First-principles data

According to PET-MAD-S 1.6 (machine-learned potential), AlB2-type hafnium diboride (No. 191) (remark: without LO-TO splitting) has an ω_max(Γ) of 753 cm-1. At the PET-OMat-S (machine-learned potential) level, CoPtNiAl3 (P4mm) (remark: without LO-TO splitting) shows an ω_max(Γ) of 344 cm-1. At the PET-MAD-S 1.6 (machine-learned potential) level, trigonal Al2CNZr4 (No. 164) (remark: without LO-TO splitting) shows an ω_max(Γ) of 585 cm-1. According to r2SCAN meta-GGA, GaBAsSb (R3m) (remark: without LO-TO splitting) has an ω_max(Γ) of 611 cm-1. At the DFT (PBEsol) level, tetragonal AlMoRu2 (No. 123) (remark: without LO-TO splitting) shows an ω_max(Γ) of 330 cm-1. According to DFT (PBEsol), tetragonal CaCrS4 (No. 141) (remark: without LO-TO splitting) has an ω_max(Γ) of 539 cm-1. At the PET-MAD-S 1.6 (machine-learned potential) level, cubic InRu2W (No. 225) (remark: without LO-TO splitting) shows an ω_max(Γ) of 203 cm-1. According to SevenNet-0 (machine-learned potential), TiHfCN (P4/mmm) (remark: without LO-TO splitting) has an ω_max(Γ) of 602 cm-1. According to PET-OMAD-S (machine-learned potential), GaAl2NAs2 (I-4m2) (remark: without LO-TO splitting) has an ω_max(Γ) of 459 cm-1. At the DFT (PBEsol) level, B11 AgTi (No. 129) (remark: without LO-TO splitting) shows an ω_max(Γ) of 301 cm-1. According to SevenNet-l3i5 (machine-learned potential), rhombohedral BaHgO2 (No. 166) (remark: without LO-TO splitting) has an ω_max(Γ) of 588 cm-1. At the PET-OMAD-S (machine-learned potential) level, tetragonal Pd2Si2Sr (No. 139) (remark: without LO-TO splitting) shows an ω_max(Γ) of 316 cm-1. According to DFT (PBEsol), Sc2AlN3 (P-3m1) (remark: without LO-TO splitting) has an ω_max(Γ) of 698 cm-1. According to PET-OMAD-S (machine-learned potential), cubic CPbSc3 (No. 221) (remark: without LO-TO splitting) has an ω_max(Γ) of 489 cm-1. According to DFT (PBEsol), 2H-LiNbS2 (under 3 GPa pressure) (remark: without LO-TO splitting) has an ω_max(Γ) of 489 cm-1. At the MACE-MPA-0 (machine-learned potential) level, trigonal Al3CoRh (No. 156) (remark: without LO-TO splitting) shows an ω_max(Γ) of 327 cm-1. According to DFT-LDA, B1 scandium monosulfide (under 4 GPa pressure) (remark: without LO-TO splitting) has an ω_max(Γ) of 362 cm-1. At the DFT (PBEsol) level, trigonal CaCd2Sb2 (No. 164) (remark: without LO-TO splitting) shows an ω_max(Γ) of 165 cm-1. According to PET-OMat-S (machine-learned potential), hexagonal AlC2Mo (No. 187) (remark: without LO-TO splitting) has an ω_max(Γ) of 666 cm-1. According to r2SCAN+D3(BJ), KNaTe (P4/nmm) (remark: without LO-TO splitting) has an ω_max(Γ) of 198 cm-1. According to r2SCAN meta-GGA, InAlNSb (R3m) (remark: without LO-TO splitting) has an ω_max(Γ) of 682 cm-1. At the DFT (PBEsol) level, IrCu (P4/mmm) (remark: without LO-TO splitting) shows an ω_max(Γ) of 255 cm-1. According to DFT (PBEsol), rock-salt CaS (Fm-3m) (+1.6% biaxial strain in the (111) plane) (remark: without LO-TO splitting) has an ω_max(Γ) of 221 cm-1. As measured, unstrained CaS (Fm-3m) has a highest zone-centre phonon of 229 cm⁻¹ (single crystal, infrared reflection). At the optB88-vdW level, L10 PtZn (P4/mmm) (at 2.5 GPa) (remark: without LO-TO splitting) shows an ω_max(Γ) of 197 cm-1. At the PET-OMAD-S (machine-learned potential) level, orthorhombic Cu2O3Si (No. 36) (remark: without LO-TO splitting) shows an ω_max(Γ) of 1008 cm-1. At the DFT (PBEsol) level, orthorhombic GaN4Sc2Y (No. 65) (remark: without LO-TO splitting) shows an ω_max(Γ) of 611 cm-1. According to MACE-MPA-0 (machine-learned potential), tetragonal B2InN2P (No. 119) (remark: doubtful: it relaxed to a cell whose proportions differ from the given one's by over 8%; without LO-TO splitting) has an ω_max(Γ) of 653 cm-1. At the PET-OMat-S (machine-learned potential) level, tetragonal ordered In0.5Sc0.5N (No. 115) (remark: without LO-TO splitting) shows an ω_max(Γ) of 567 cm-1. According to EAM (force field), cubic Mo3Ta (No. 221) (remark: without LO-TO splitting) has an ω_max(Γ) of 200 cm-1. According to DFT (PBEsol), trigonal AgS2Sc (No. 156) (remark: without LO-TO splitting) has an ω_max(Γ) of 356 cm-1. According to DFT (PBEsol), tetragonal ordered Zr0.25Ti0.25Hf0.5N (No. 119) (remark: without LO-TO splitting) has an ω_max(Γ) of 559 cm-1. At the DFT (PBEsol) level, LiF (Fm-3m) (-0.5% biaxial strain in the (111) plane) (remark: without LO-TO splitting) shows an ω_max(Γ) of 322 cm-1. In experiments on unstrained LiF (Fm-3m), the highest zone-centre phonon is 305.2 cm⁻¹.